## PtIrNb6 (Pm-3)
SCAN+rVV10 results
V/N: 16.8 A^3/atom

## Li5LaF8 (I-4m2)
r²SCAN results
V/N: 11.0 A^3/atom

## WO3 (tungstia) (P4/nmm)
r²SCAN results
V/N: 13.9 A^3/atom
experimental value: volume 13.83 Å³/atom (diffraction)

## MgK2RbCsAs2 (R3m)
r²SCAN results
V/N: 43.0 A^3/atom

## ordered Hf0.5Zr0.5B2 (P6/mmm)
HSE results
V/N: 10.0 A^3/atom

## CrCaOTe (Pmn21)
r²SCAN results
remark: doubtful
V/N: 21.3 A^3/atom

## ordered Ba0.5Sr0.5C2 (P-1)
DFT-LDA results
V/N: 20.0 A^3/atom

## MnNi3Ga2 (P-3m1)
r²SCAN results
V/N: 12.0 A^3/atom

## SrAg2Zn2 (I4/mmm)
WC results
V/N: 21.0 A^3/atom

## Al2Se3 (R-3m)
r2SCAN+D3(BJ) results
V/N: 21.3 A^3/atom
experimental value: Al2Se3 (Cc): volume 24.63 Å³/atom (diffraction)

## ordered Ga0.25Al0.75As (P-3m1)
GGA-PBEsol results
V/N: 18.3 A^3/atom

## ZnVTi2 (P4/mmm)
rVV10 results
V/N: 15.6 A^3/atom